Computed values

## Pd$_{2}$CuZn$_{6}$ (space group P-62m)
r2SCAN+SOC results
energy of formation: -0.27 eV per atom

## GaAl$_{2}$B$_{2}$N$_{5}$ (space group Cm), strained +5.4% in shear between [001] and [010]
PET-MAD-S 1.6 (machine-learned potential) results
energy relative to the unstrained cell: 13.75 meV/atom
shear stress: 9.294 GPa

## shcherbinaite (divanadium pentoxide), +0.5% equibiaxial strain in (001)
HSE06 hybrid DFT results
calculated band gap: 3.35 eV
experimental value: unstrained V2O5 (orthorhombic layered (Pmmn)): optical gap = 2.3 eV (single crystal, 300 K, transmission EELS)

## CdHgC$_{4}$N$_{4}$Se$_{2}$S$_{2}$ (space group C2)
r2SCAN+D3(BJ)-ATM results
mean electronic relative permittivity: 3.491
long-wavelength refractive index (mean over directions): 1.869

## Sr$_{2}$CaTe$_{3}$ (space group P-3m1)
DFT (PBEsol) results
calculated smallest direct gap: 2.352 eV

## MgAuZn2 (space group P4/mmm)
r2SCAN meta-GGA results
resistivity times mean free path, ρλ (in the basal plane): 8.004 10⁻¹⁶ Ω m²
resistivity times mean free path, ρλ (along c): 8.545 10⁻¹⁶ Ω m²

## In$_{4}$BP$_{2}$As$_{3}$ (space group R3m)
DFT-LDA results
density of states within about 0.2 eV of the Fermi level: 0.042 states/eV per atom

## disodium peroxide (space group Immm)
DFT (PBEsol) results
volume: 13.1 Å³ per atom
experimental value: NaO (P-62m): volume = 12.40 Å³/atom (diffraction)

## wurtzite beryllium monoxide, strained +5.4% in shear between [0001] and [1-100]
HSE06 hybrid DFT results
calculated band gap: 9.36 eV
experimental value: unstrained BeO (P63mc): band gap = 10.5 eV

## rhombohedral diarsenic tritelluride, -1.6% equibiaxial strain in (0001)
DFT-LDA results
lowest optical phonon at the zone centre (negative if imaginary): 60.21 cm⁻¹

## Cd$_{3}$ZnTe$_{4}$ (space group Pmm2)
B1WC results
calculated band gap: 1.52 eV

## stannite Cu$_{2}$HgSnSe$_{4}$ (space group I-42m)
DFT (PBEsol) results
remark: without LO-TO splitting
top optical phonon: 224 cm⁻¹

## Y2Se3 (space group C2/c), on the lattice of Sc2Se3
evGW0@r2SCAN results
calculated band gap: 1.38 eV

## BeZn3S3Se (space group R3m)
SevenNet-l3i5 (machine-learned potential) results
lowest optical phonon at the zone centre (negative if imaginary): 50.30 cm⁻¹

## Ta$_{2}$Nb$_{2}$Ru (space group I4/mmm)
r2SCAN+rVV10 results
volume: 16.8 Å³ per atom

## Al$_{3}$BN$_{4}$ (space group P-43m), +1% equibiaxial strain in (110)
DFT-LDA results
calculated band gap: 3.14 eV

## Pt (space group I4/mmm)
r2SCAN meta-GGA results
calculated band gap: 0.00 eV
experimental value: Pt (Fm-3m): band gap = 0 eV (a metal, no gap)

## InB$_{3}$N$_{4}$ (space group Cm)
DFT (PBEsol) results
energy of formation: -0.63 eV per atom

## diindium trisulfide (space group Imm2), under uniaxial strain of +1% in the [100] direction
DFT (PBEsol) results
remark: without LO-TO splitting
top optical phonon: 348 cm⁻¹
experimental value: unstrained In2S3 (tetragonal defect spinel, I41/amd): highest zone-centre phonon = 367 cm⁻¹ (Raman scattering)

## CaBi2SnO6 (space group R3)
HSE06 hybrid DFT results
calculated smallest direct gap: 4.407 eV
shear modulus (Hill average): 29.29 GPa
Young's modulus (Hill average): 75.55 GPa
elastic constant C11: 139.4 GPa
elastic constant C12: 81.27 GPa
elastic constant C13: 16.03 GPa

## Br5ClInLi2Rb (space group P1), pressure: 4 GPa
r2SCAN meta-GGA results
remark: without LO-TO splitting
top optical phonon: 338 cm⁻¹

## Ni$_{4}$Sn$_{5}$Ge$_{3}$ (space group P-43m), under uniaxial strain of +2.4% in the [001] direction
r2SCAN meta-GGA results
volume: 18.5 Å³ per atom

## ZrPd$_{5}$ (space group Cmmm)
HSE06 hybrid DFT results
remark: without LO-TO splitting
top optical phonon: 201 cm⁻¹

## monoclinic wolframite-type cupric tungstate
DFT-LDA results
remark: not the ground state
net moment: 0.13 μB per atom

## Sn$_{2}$S$_{2}$SeTe (space group P3m1), under uniaxial strain of +0.5% in the [1-100] direction
rVV10 results
lowest optical phonon at the zone centre (negative if imaginary): 24.40 cm⁻¹

## burnt lime (space group P6$_{3}$/mmc), ε$_{biax}$ = +1.5% in the (0001) plane, all other strains zero
DFT (PBEsol) results
static permittivity: 15.2
experimental value: unstrained CaO (Fm-3m): static permittivity = 11.1 (infrared dielectric response)

## NiCu$_{2}$In (space group P4/mmm)
DFT (PBEsol) results
elastic constant C13: 122.8 GPa
elastic constant C33: 192.3 GPa
elastic constant C44: 70.60 GPa
Drude plasma energy (mean over directions): 6.590 eV
Drude plasma energy (in the basal plane): 6.971 eV
Drude plasma energy (along c): 5.751 eV

## KAuSe$_{2}$ (space group P4/mbm), ε$_{biax}$ = -3% in the (100) plane, all other strains zero
BEEF-vdW results
calculated smallest direct gap: 1.078 eV

## TiZnGa2 (space group P4/mmm)
DFT (PBEsol) results
resistivity times mean free path, ρλ (in the basal plane): 14.10 10⁻¹⁶ Ω m²
resistivity times mean free path, ρλ (along c): 13.47 10⁻¹⁶ Ω m²

## rock-salt GaN (space group Fm-3m), +3% biaxial strain in the (110) plane
PET-OMat-S (machine-learned potential) results
lowest optical phonon at the zone centre (negative if imaginary): -93.70 cm⁻¹

## Ca2BiCl (space group R-3m)
optB88-vdW results
lowest optical phonon at the zone centre (negative if imaginary): 44.55 cm⁻¹

## ZrIrCoAl (space group F-43m), +2.4% biaxial strain in the (001) plane
MACE-MPA-0 (machine-learned potential) results
remark: without LO-TO splitting
top optical phonon: 298 cm⁻¹